Computed values

PBE predicts that the (11-20) surface of LaY4N5 [R-3m] (7.0 Å film) has a ⟨d_NN⟩ of 2.237 Å, a film thickness (nucleus to nucleus) of 5.645 Å and a shortest interatomic contact of 2.184 Å.

PBE predicts that Al₄GaIn₂N₈Sc [No. 8] has a density of 4.666 g/cm^3, a ⟨d_NN⟩ of 1.948 Å, a length of lattice vector a of 10.76 Å, a b-axis lattice constant of 6.573 Å, a lattice constant c of 7.822 Å and a lattice parameter β (conventional cell) of 133.5 deg.

revPBE gives alpha-CsCl [Pm-3m] a directional harmonic mean hole mass ⟨1/m_h*⟩⁻¹ of 1.403 m0.

r²SCAN predicts that a neutral Te vacancy defect in Li₂Na₂SeTe [No. 160] (24 atoms per supercell, pure elements as reference) has a formation energy of 3.8 eV.

r²SCAN predicts that a (112̄0) slab of wurtzite indium phosphide [No. 186] (10.4 Å thick) has an IP of 5.5 eV. In the lab, InP (F-43m) shows an ionisation energy of 5.7 eV (photoemission threshold).

PBE gives a (001) slab of iron pyrite (FeS₂) (10.6 Å thick) (remark: doubtful) an E_vac − E_CBM of 4.3 eV.

LDA predicts that a neutral Cd antisite on the Hg site (site 2 of 2) in CdHg₂Te₆Zn₃ [No. 156] (36 atoms/cell) has an average outward displacement of the defect's nearest neighbors of -0.011 Å and a largest atomic shift in the host crystal of 0.017 Å.

PBE gives a (101̄0) slab of FePd (iron palladium) [No. 166] (6.3 Å thick) a ⟨d_NN⟩ of 2.531 Å, a film thickness (nucleus to nucleus) of 5.108 Å and a shortest interatomic contact of 2.412 Å.

PET-OMat-S (machine-learned potential) predicts that AuCu3-type lanthanum tristannide has a K_0 of 53 GPa. As measured, it has a bulk modulus of 51.5 GPa (295 K, from elastic constants of the neutron phonon dispersion).

PBEsol predicts that AlGa₃N₂P₂ [No. 6] has a K_0 of 119 GPa.

r²SCAN predicts that a (100) slab of BiCuOTe [No. 129] (8.0 Å thick) (remark: doubtful: it includes the strain energy of another functional's geometry) has an E_surf of 0.4 J m⁻².

LDA gives a (110) slab of B2 AlNi (16.4 Å thick) a DOS within ~0.2 eV of E_F of 0.457 states/eV per atom.

LAK predicts that the neutral B self-interstitial in RuB₂ (ruthenium diboride) [No. 59] (Ru-rich environment, 24 atoms per supercell) (remark: doubtful: it includes the strain energy of another functional's geometry) has a formation energy of 3.7 eV.

PBE predicts that a neutral Bi antisite on the Tl site in TlBiS₂ (thallium bismuth sulfide) [No. 166] (28 atoms per supercell, pure elements as reference) (remark: doubtful) has a formation energy of 1.1 eV.

PBE gives a neutral Ta interstitial in LaYTa2O8 [P2] (24-atom cell) a total magnetization of the cell of 1 μB and a highest spin magnetic moment among all atomic sites of 0.542 μB.

HSE06 gives a sheet of SbBr3 [C2/m] (1 layer) an E_vac − E_CBM of 4.0 eV.